Simulation summary

Task: estimate the PET-MAD-S 1.6+D3(BJ) (machine-learned potential) result for BeZn3SeTe3 (space group R3m).
Answer: lowest zone-center optical phonon frequency (negative if imaginary) 39.61 1/cm

Task: estimate the HSE06+BSE result for KAg2YCl6 (space group R-3) (on the lattice of KAg2BiCl6).
Answer: binding energy of the lowest Q = 0 exciton 1.329 eV, excitation energy of the lowest-lying bright excitonic state 3.570 eV and n_BSE(589 nm) 1.823

Task: estimate the PBEsol+D3(BJ) result for BSe (space group R-3m) (at 1.5 GPa).
Answer: lowest zone-center optical phonon frequency (negative if imaginary) 127.7 1/cm

Q: What does OFR2 give for Mg2CdZn2Te5 (space group I-4m2)?
A: The atomic volume is 31 Å³/atom.

Task: estimate the DFT-LDA result for 2H-niobium disulphide (+4.5% shear strain between [1-100] and [0001]).
Answer: calculated bandgap 0.0 eV
When unstrained NbS2 (P63/mmc) is measured, the band gap is 0 eV (a metal, no gap).

Task: estimate the HSE result for Pb4SSeTe2 (space group Pm).
Answer: calculated min. direct gap 0.800 eV

Task: estimate the GGA-PBEsol result for Mg6SO3Se2 (space group P1) (+2% biaxial strain in the (100) plane).
Answer: lowest zone-center optical phonon frequency (negative if imaginary) 67.31 1/cm, orientationally averaged electronic relative permittivity ε_r,∞ 4.549 and isotropically averaged refractive index n(λ → ∞) 2.133

Q: What does rVV10 give for Li2HfCl6 (space group R-3)?
A: The directional harmonic mean hole mass ⟨1/m_h*⟩⁻¹ is 1.186 m0, the arithmetic mean of the Voigt and Reuss shear moduli is 10.84 GPa, the polycrystalline Young's modulus (Hill) is 27.49 GPa, the elastic constant C11 is 49.42 GPa and the elastic constant C12 is 15.72 GPa.

Task: estimate the r²SCAN result for La2YGe (space group P4/mmm).
Answer: average DOS within approximately ±0.2 eV of the Fermi level 1.119 states/eV per atom, mean magnitude of the group velocity on the Fermi surface 3.567 10⁵ m/s, unscreened plasma energy averaged over polarisation directions 3.997 eV, intraband plasma energy for polarisation parallel to the basal plane 4.001 eV, intraband plasma frequency ω_p (E ∥ c) 3.988 eV and ρ_0λ averaged over transport directions 13.72 10⁻¹⁶ Ω m²

Task: estimate the SevenNet-0 (machine-learned potential) result for Na2Li2PtO4 (space group C2/m).
Answer: arithmetic mean of the Voigt and Reuss shear moduli 34.41 GPa, polycrystalline Young's modulus (Hill) 87.34 GPa, VRH Poisson's ratio 0.269, longitudinal wave speed c_L in a polycrystal 4.661 km s⁻¹, transverse elastic wave velocity in the polycrystal 2.620 km s⁻¹ and Debye temperature from elastic constants 381.9 K

Q: What does r²SCAN give for Cd5S2Se2Te (space group R3m) (remark: without LO-TO splitting)?
A: The highest optical phonon frequency at Γ is 285 1/cm.

Task: estimate the r2SCAN+rVV10 result for Sn2NbTe6 (space group C2/m) (remark: without LO-TO splitting).
Answer: highest optical phonon frequency at Γ 185 1/cm